First-principles data

anatase titanium dioxide | rVV10 | D_calc: 3.764 g/cm3 | average distance from each atom to its closest neighbor: 1.951 angstrom | unit-cell edge length a: 3.814 angstrom | cell parameter along the c axis: 9.689 angstrom | avg. NN distance at the Ti site (4 neighbors): 1.951 angstrom; vs experiment: density 3.899 g/cm³ (anatase, calculated from X-ray cell), a = 3.784, c = 9.514 Å (diffraction)